Calculated properties

ZnNi$_{5}$ in P6/mmm
functional: MS-B86bl
remark: doubtful: it includes the strain energy of another functional's geometry
total energy with respect to the Cmmm structure: 259.7 meV per atom

L10 PtFe, +1.6% biaxial strain parallel to (001), zero out-of-plane strain
functional: optB88-vdW
remark: not the ground state
net spin moment: 0.00 μ_B/atom
lab value: unstrained PtFe (P4/mmm): net moment 1.7 μB/atom

ZrW$_{2}$MoSi$_{4}$ in C2/m
functional: DFT (PBEsol)
mean atomic volume: 15.4 Å3/atom

CsTlRuCl$_{6}$ in F-43m
functional: DFT (r2SCAN)
ΔH$_{f}$: -1.25 eV atom⁻¹

Hf3AlAs in Cmcm
functional: DFT (PBEsol)
remark: without LO-TO splitting
top zone-centre optical mode: 304 cm⁻¹

Ti3Sn in Pm-3m, -0.8% biaxial strain in the (001) plane
functional: HSE12s
mean atomic volume: 17.8 Å3/atom

Ga4AlBN4Sb2 in Cm
functional: DFT (r2SCAN)
crystal density: 5.842 g cm⁻³
average nearest-neighbor distance: 1.929 Å
unit-cell edge length a: 6.124 Å
b-axis length: 10.07 Å
c lattice constant: 6.099 Å
lattice angle β of the conventional cell: 111.3 degrees

Li$_{4}$UO$_{5}$ in I4/m, (001) plane strained biaxially by +1.5%
functional: DD-r2SCANH
calculated band-gap energy: 5.01 eV

BeAg2SiS4 in C2, ordered C2 structure
functional: hybrid DFT (HSE06)
mean atomic volume: 19.6 Å3/atom

Zr2NiSi3 in P63/mmc
functional: vdW-DF3-opt1
mean atomic volume: 14.6 Å3/atom

VNi$_{2}$Si in P2$_{1}$/m
functional: SevenNet-l3i5 (machine-learned potential)
mean atomic volume: 11.5 Å3/atom

TiFe$_{3}$Cd$_{2}$ in P4/mmm, in the TiFe$_{3}$Al$_{2}$ lattice
functional: r2SCAN-L
net spin moment: 0.69 μ_B/atom

BaFeRhO$_{6}$ in P312, at 4.5 gigapascals
functional: PBEsol+SOC
remark: doubtful
net spin moment: 0.12 μ_B/atom

V$_{2}$IrNi$_{2}$Si$_{4}$ in P3m1
functional: vdW-DF-C09
net spin moment: 0.16 μ_B/atom

fcc Ar
functional: DD-r2SCANH
calculated minimum direct band gap: 14.28 eV
lab value: band gap 14.16 eV (solid)

MgHg$_{4}$S$_{2}$Se$_{3}$ in Imm2
functional: PET-MAD-S 1.6 (machine-learned potential)
remark: without LO-TO splitting
top zone-centre optical mode: 296 cm⁻¹

ordered Si$_{0.75}$Ge$_{0.25}$C in Amm2, at 12 gigapascals
functional: r2SCAN0
calculated band-gap energy: 3.75 eV

3R-Lu$_{2}$CCl$_{2}$, at 2 gigapascals
functional: PBEsol+D3(BJ)
average electron effective mass: 0.41 mₑ

NiSi in Pmmn, sheared by +2.4% between the [100] and [001] axes
functional: LAK
D(E) averaged from about 0.2 eV below to about 0.2 eV above E$_{F}$: 0.255 states/eV per atom
mean Fermi velocity ⟨v$_{F}$⟩: 6.099 10⁵ m/s

CsCl-type ScSb
functional: DFT (r2SCAN)
ΔH$_{f}$: -0.68 eV atom⁻¹
lab value: ScSb (Fm-3m): formation enthalpy -224 kJ/mol (298 K, direct synthesis calorimetry)

Zr$_{3}$W$_{2}$ in I4/mmm, uniaxial strain ∥ [001]: -1.6%
functional: r2SCAN+SOC
D(E) averaged from about 0.2 eV below to about 0.2 eV above E$_{F}$: 1.419 states/eV per atom
elastic strain energy: 0.986 meV per atom
σ (uniaxial, tension positive): -0.988 GPa

Fe$_{3}$Cu in Pmm2
functional: DFT (PBEsol)
net spin moment: 1.68 μ_B/atom

Mg2NiGaO6 in R3, on the lattice of Mg2PtGaO6
functional: DFT (r2SCAN)
net spin moment: 0.10 μ_B/atom

Hf$_{3}$FeRh$_{2}$ in P4/mmm
functional: MS-B86bl
remark: doubtful: it includes the strain energy of another functional's geometry
ΔH$_{f}$: -0.72 eV atom⁻¹